First-principles data

According to DFT (r2SCAN), a neutral Si vacancy (next to 8 Mo, 1 Nb and 1 V) in NbVMo8Si6 [C2] (32-atom cell, from the pure elements) has a formation energy of 3.32 eV.
According to DFT (PBEsol), scandium replacing zirconium (Sc_Zr) (14-fold site) in Zr3GeN [No. 63] (on 1 of 18 sublattice sites) has a substitution energy of 0.16 eV.
According to DFT (r2SCAN), phosphorus replacing nitrogen (P_N) in Ti7GaN2 [No. 225] (on 1 of 8 sublattice sites) (remark: doubtful: the average over energy may be far from the value at the Fermi level itself, and can even change the other way) has a density of states within about 0.4 eV of the Fermi level of 0.836 states/eV per atom.
According to SOGGA, the (100) surface of ZrPd3 [I4/mmm] (7.9 Å film) has a work function of 4.22 eV.
According to DFT (r2SCAN), Sn3CuAg2 [No. 167] has a density of 8.122 g/cm³, a mean distance to the nearest neighbour of 2.727 Å, a lattice constant a of 7.470 Å, a lattice constant c of 16.13 Å, a mean distance from Cu to its 8 nearest neighbours of 2.767 Å and a mean distance from Ag to its 8 nearest neighbours of 2.808 Å.
According to DFT (PBEsol), Cs3K2AuAs2 [No. 166] has a formation energy of -0.42 eV per atom.
According to DFT (r2SCAN), Ca4La3YIr4Zn4 [No. 5] has a mean distance from La to its 7 nearest neighbours of 3.093 Å and a mean distance from Y to its 7 nearest neighbours of 3.039 Å.
According to DFT (PBEsol), iron replacing platinum (Fe_Pt) (site 2 of 4) in PtSeTe [No. 156] (6.25% Fe-doped) has a density of states within about 0.4 eV of the Fermi level of 0.381 states/eV per atom, a net spin moment of the cell of 0.000 μB and a largest spin moment on one atom of 0.000 μB.
At the DFT (r2SCAN) level, strontium replacing calcium (Sr_Ca) in BaCaAu2 [No. 123] (on 1 of 8 sublattice sites) shows a lattice constant a of 3.835 Å, a lattice constant c of 7.523 Å, a mean distance from the doped site to its 8 nearest neighbours of 3.206 Å and a change in volume per atom of 1.002 %.
At the SCAN level, RbBaHgBi(110) surface [No. 216] (d_slab = 11.9 Å) shows a theoretical smallest direct gap of 0.979 eV.
At the r²SCAN+SOC level, Y2Te3(001) surface [No. 70] (d_slab = 12.9 Å) (remark: doubtful: it includes the strain energy of another functional's geometry) shows a surface energy of 0.40 J/m².
At the DFT (r2SCAN) level, Cd5SSe2Te2(010) surface [No. 8] (d_slab = 4.4 Å) shows a theoretical band gap of 2.36 eV.
At the r²SCAN+SOC level, Pd4CuAl3(110) surface [No. 123] (d_slab = 4.3 Å) (remark: doubtful: it includes the strain energy of another functional's geometry) shows a surface energy of 1.44 J/m².
At the r²SCAN+rVV10 level, LaOH(110) surface [No. 216] (d_slab = 6.0 Å) shows a surface energy of 1.00 J/m².
According to hybrid DFT (HSE06), LaScO3 [P21/m] has a theoretical smallest direct gap of 5.410 eV. Experiment gives LaScO3 (Pnma) a band gap of 6.0 eV (onset of optical conductivity).
According to DFT (r2SCAN), a neutral gallium vacancy (V_Ga) (site 5 of 6) in Ga6N2PAs3 [No. 1] (24-atom host supercell) (remark: doubtful: the result may have an error that comes from the set-up or the analysis) has a mean outward shift of the defect site's first shell of neighbours of 0.365 Å.